| compound | space group | system | experiment | functional | remark | result |
|---|---|---|---|---|---|---|
| orthorhombic calcium copper vanadium oxide Ca2Cu2VO5 | Cmmm | - | - | PBE+U | - | calculated E_g sampled on the k-grid (possibly larger than the full-zone gap, set to 0 when less than 0.1 eV) 0.00 eV |
| tetragonal strontium lead titanium oxide Sr2PbTiO6 | P4/mmm | - | - | DFT-PBE | - | atomic volume 14.1 Å3/atom |
| pretulite (scandium(III) phosphate) | - | -1.5% uniaxial strain along [110] | - | DFT-PBEsol | - | calculated smallest direct gap 4.972 eV |
| cubic bismuth monotelluride | Fm-3m | +1.5% biaxial strain in the (110) plane, other dimensions held | - | GFN1-xTB (tight binding) | - | lowest ω_opt(Γ) (< 0 if imaginary) 148.7 cm-1 |
| orthorhombic RhSr2O2S2 | Imm2 | +3% biaxial strain in the (001) plane, other dimensions held | - | DFT-PBE | - | nearest-neighbor distance averaged over all atoms 2.312 Å; shortest Sr nearest-neighbour distance 2.407 Å; distance from strontium to the furthest atom in its first coordination sphere 3.483 Å |
| alpha-GaPO4 | P3121 | - | density = 3.567 g/cm³ (trigonal), a = 4.87, c = 11.05 Å (trigonal) | DFT-PBE | - | mass per unit volume 3.353 g/cm³; nearest-neighbor distance averaged over all atoms 1.596 Å; a-axis length 5.010 Å; cell parameter along the c axis 11.26 Å; average P-site bond length (4 nearest neighbors) 1.547 Å |
| α-caesium tin iodide | - | - | CsSnI3 (Pnma): volume = 43.59 Å³/atom (300 K, diffraction) | AM05 | - | atomic volume 47.3 Å3/atom |
| trigonal MnFe2 intermetallic | P-3m1 | - | - | PET-OMat-S (machine-learned potential) | - | atomic volume 11.0 Å3/atom |
| hexagonal lithium hafnium molybdenum oxide Li2HfMoO4 | P-6m2 | - | - | DFT-r2SCAN | doubtful: it includes the strain energy of another functional's geometry | E_f -2.26 eV atom⁻¹ |
| rhombohedral zirconium tin nitride Zr3Sn3N8 | R-3m | - | - | WC | - | atomic volume 13.7 Å3/atom |
| Rh2Sn | Pnma | +1% uniaxial strain along [010] | - | DFT-r2SCAN | - | distance from tin to the furthest atom in its first coordination sphere 2.943 Å; ⟨ε_⊥⟩ -0.391 % |
| ReMoO6 | P4/mmm | - | - | PET-OMat-S (machine-learned potential) | - | atomic volume 13.8 Å3/atom |
| rhombohedral iron cobalt copper oxide FeCo3Cu3O8 | R-3m | - | - | PBE+U | - | maximum local spin moment 4.300 μB |
| rhombohedral SnCdMgGeO6 | R3 | +1.5% biaxial strain in the (0001) plane | - | DFT-PBEsol | - | electron effective mass m* 0.22 m_e |
| tetragonal hafnium nickel silicide HfNi2Si2 | I4/mmm | +2.4% biaxial strain in the (001) plane | - | PBE+SOC | - | density of states within about 0.2 eV of the Fermi energy 0.494 states/eV per atom |
| epsilon-FeSi | P213 | -0.8% biaxial strain in the (001) plane | unstrained FeSi (cubic FeSi (B20), P213): smallest direct gap = 0.07 eV (single crystal, 7 K, spectroscopic ellipsometry) | GW (G₀W₀@PBEsol) | - | calculated smallest direct gap 0.247 eV |
| tetragonal lead(II) titanate | P4mm | +1.6% biaxial strain in the (001) plane | - | DFT-PBEsol | - | strain-induced change in total energy 3.475 meV per atom; average in-plane normal stress (+ tensile, − compressive) 2.950 GPa |
| PtTe2 | P-3m1 | - | - | PBE+D3(BJ) | - | elastic stiffness constant C33 77.92 GPa; elastic stiffness constant C44 47.38 GPa; polycrystalline Poisson's ratio ν (Hill average) 0.254; longitudinal acoustic velocity (polycrystalline average) 3.527 km/s; transverse sound velocity v_t of the polycrystalline aggregate 2.025 km/s; Debye temperature Θ_D from the average sound velocity 232.2 K |
| monoclinic CSi2 | Cm | - | - | PET-MAD-S 1.6 (machine-learned potential) | - | E_f 0.21 eV atom⁻¹ |
| rhombohedral zinc silicon nitride | R3m | at 15 GPa | - | CHGNet 0.3.0+D3(BJ) (machine-learned potential) | - | atomic volume 9.8 Å3/atom |
| monoclinic Si2CO6 | C2 | at 2 GPa | - | SevenNet-l3i5 (machine-learned potential) | - | atomic volume 10.5 Å3/atom |
| CuPt-ordered GaInSb2 | - | +1.5% biaxial strain in the (0001) plane | - | DFT-PBEsol | - | atomic volume 32.3 Å3/atom |
| rhombohedral manganese vanadium nitride MnVN2 | R-3m | - | - | DFT-PBEsol | - | density of states within about 0.2 eV of the Fermi energy 0.720 states/eV per atom; Fermi velocity averaged over the Fermi surface 3.552 10⁵ m/s; spin polarization around the Fermi energy 10.59 %; maximum local spin moment 2.517 μB |
| monoclinic hafnium titanate | C2 | -1% biaxial strain in the (001) plane | - | optB88-vdW | - | atomic volume 12.9 Å3/atom |